DFT results

## Sc6Co3AsP2 (space group C2, #5), at 10 GPa
r²SCAN results
volume: 15.5 Å³/atom

## intermetallic FePt2Ni6 (space group C2/m, #12)
r²SCAN results
volume: 11.9 Å³/atom

## gold tin antimonide AuSn2Sb3 (space group Cm, #8), Imm2-type ordering
r²SCAN results
volume: 33.9 Å³/atom

## BaCa4Te3Se2 (space group Cm, #8), +2.4% biaxial strain parallel to (010)
r²SCAN results
volume: 33.1 Å³/atom

## Ti2TaNbCo12 (space group P4/mmm), +1.6% uniaxial strain along [100]
SevenNet-0 (machine-learned potential) results
volume: 11.9 Å³/atom

## HgO (space group P3221), +1% uniaxial strain along [11-20]
r2SCAN+D3(BJ) results
volume: 16.3 Å³/atom
measured: unstrained HgO (Imm2): volume 16.13 Å³/atom (diffraction)

## In2B2Sb3As (space group P3m1, #156)
vdW-DF-cx results
volume: 24.7 Å³/atom

## intermetallic Hf2Sn (space group I4/mmm, #139)
MACE-MPA-0 (machine-learned potential) results
volume: 21.6 Å³/atom